First-principles data

Mo2S3Se (P21/m), +1% uniaxial strain along [010]
functional: optB88-vdW
computed E_gap: 0.7 eV
lab value: Mo2S3Se (alloy, P63/mmc): optical gap = 1.79 eV (1 layer, photoluminescence)

SiC (carborundum) (P3m1)
functional: GGA-PBE
remark: without LO-TO splitting
highest Γ-point phonon frequency: 908 cm^-1
lab value: SiC (3-layer polytype, F-43m): highest zone-centre phonon = 795 cm⁻¹ (Raman)

rhombohedral BaTiO3 (R3m), +3% biaxial strain in the (0001) plane
functional: GLLB-SC
CBM effective mass: 2.33 m_0
lab value: BaTiO3 (P4mm): electron mass = 6.5 m_e (n-type)

Ag2AlGaTe4 (I-4)
functional: GGA-PBE
computed smallest valence-to-conduction band gap at the same k-point: 0.568 eV

Cs2LiBiBr6 (Fm-3m), +1% uniaxial strain along [111], other dimensions held
functional: PBE+D3
E(ε) − E(0): 0.475 meV/atom
uniaxial tensile stress (negative in compression): 0.374 GPa

MgAl (P-6m2)
functional: WC
energy per atom referenced to the CuPt-type structure: 15.35 meV/atom

K4P3Br3 (Cm), at 4.5 GPa
functional: PBE+D4
atomic volume: 27 Å³/atom

W5Mo3 (R32)
functional: r²SCAN
remark: doubtful
density of electronic states g(E) within roughly 0.2 eV on either side of the Fermi level: 0.402 states/eV per atom